Calculated properties

PBEsol+D3(BJ) predicts that trigonal Hg2MgTe3 (space group No. 164) has a near-Fermi-level density of states (DOS, window half-width ≈ 0.2 eV) of 0.515 states/eV per atom. LDA (VWN) gives cubic HfFeRhTl (space group No. 216) a near-Fermi-level density of states (DOS, window half-width ≈ 0.2 eV) of 0.324 states/eV per atom and an avg. Fermi velocity vF of 2.731 10⁵ m/s. DFT (PBEsol) predicts that rhombohedral Zr2V2C3N (space group No. 166) (at the lattice parameters of Ti2V2C3N) has a near-Fermi-level density of states (DOS, window half-width ≈ 0.2 eV) of 0.381 states/eV per atom, a Voigt–Reuss–Hill shear modulus of 234.4 GPa, a modulus of elasticity (Hill average) of 603.5 GPa, an elastic stiffness constant C11 of 757.0 GPa, an elastic stiffness constant C12 of 250.6 GPa and an elastic stiffness constant C13 of 392.7 GPa. DFT (PBEsol) gives hexagonal magnesium diboride a near-Fermi-level density of states (DOS, window half-width ≈ 0.2 eV) of 0.232 states/eV per atom, an avg. Fermi velocity vF of 8.500 10⁵ m/s, a Voigt–Reuss–Hill shear modulus of 125.3 GPa, a modulus of elasticity (Hill average) of 294.5 GPa, an elastic stiffness constant C11 of 436.5 GPa and an elastic stiffness constant C12 of 63.30 GPa. When it is measured, the shear modulus is 115.3 GPa (ceramic, resonant ultrasound spectroscopy) and the Young's modulus is 273.5 GPa (ceramic, resonant ultrasound spectroscopy). PBEsol+SOC predicts that ScPtAuCu (space group Pmmm) (+0.75% biaxial strain in the (001) plane) has a near-Fermi-level density of states (DOS, window half-width ≈ 0.2 eV) of 0.692 states/eV per atom and an avg. Fermi velocity vF of 3.318 10⁵ m/s. HSE06 hybrid DFT predicts that monoclinic LaRuPbSi (space group No. 11) has a near-Fermi-level density of states (DOS, window half-width ≈ 0.2 eV) of 0.299 states/eV per atom, a Voigt–Reuss–Hill shear modulus of 54.93 GPa, a modulus of elasticity (Hill average) of 139.4 GPa, a Poisson's ratio νH in the Hill approximation of 0.269, a polycrystalline longitudinal elastic wave velocity vl of 4.419 km s⁻¹ and a S-wave velocity of the polycrystalline material of 2.482 km s⁻¹. HSE06 hybrid DFT gives tetragonal CaLaIr4As4 (space group No. 123) ((001) biaxial strain, ε = +1.5%) a near-Fermi-level density of states (DOS, window half-width ≈ 0.2 eV) of 0.325 states/eV per atom. v2-sregTM gives CoN (space group F-43m) (+2% biaxial strain in the (110) plane, other dimensions held) a near-Fermi-level density of states (DOS, window half-width ≈ 0.2 eV) of 0.778 states/eV per atom and an avg. Fermi velocity vF of 4.653 10⁵ m/s. MS1 gives HfZrS3 (space group C2/m) (+1.6% uniaxial strain along [100]) a near-Fermi-level density of states (DOS, window half-width ≈ 0.2 eV) of 0.446 states/eV per atom. r2SCAN meta-GGA predicts that hcp Ru (space group P63/mmc) has a near-Fermi-level density of states (DOS, window half-width ≈ 0.2 eV) of 0.757 states/eV per atom and an avg. Fermi velocity vF of 7.124 10⁵ m/s. rVV10 predicts that hexagonal Mn3Sn (space group No. 194) (external pressure of 2 GPa) has a near-Fermi-level density of states (DOS, window half-width ≈ 0.2 eV) of 0.895 states/eV per atom, an electron spin polarization in an energy window around EF of 8.24 %, a largest single-site spin moment (m_max) of 1.683 Bohr magnetons, a magneto-crystalline anisotropy energy per atom (positive values indicate an easy axis) of -0.061 meV per atom, a Ku of -0.711 MJ/m³ and a M_orb for the most magnetic atomic species of 0.023 Bohr magnetons. In the lab, Mn3Sn (P63/mmc) at ambient pressure shows an ordered moment of 3 μB (for Mn, by neutron diffraction). optB88-vdW predicts that Mn2P (space group P63/mmc) has a near-Fermi-level density of states (DOS, window half-width ≈ 0.2 eV) of 0.807 states/eV per atom. DFT (PBEsol) gives monoclinic MnFe6 (space group No. 12) (remark: not the ground state; doubtful) a near-Fermi-level density of states (DOS, window half-width ≈ 0.2 eV) of 1.554 states/eV per atom, an electron spin polarization in an energy window around EF of -5.13 % and a largest single-site spin moment (m_max) of 0.774 Bohr magnetons. DFT-LDA predicts that tetragonal Y2PdAu3Ga4 (space group No. 115) has a near-Fermi-level density of states (DOS, window half-width ≈ 0.2 eV) of 0.486 states/eV per atom. MVS predicts that tetragonal LaPdIn2Si (space group No. 107) (shear strain of +5.4% between the [001] and [100] directions) has a near-Fermi-level density of states (DOS, window half-width ≈ 0.2 eV) of 0.277 states/eV per atom. SOGGA11 predicts that rhombohedral Au2Cu3 (space group No. 166) has a near-Fermi-level density of states (DOS, window half-width ≈ 0.2 eV) of 0.307 states/eV per atom.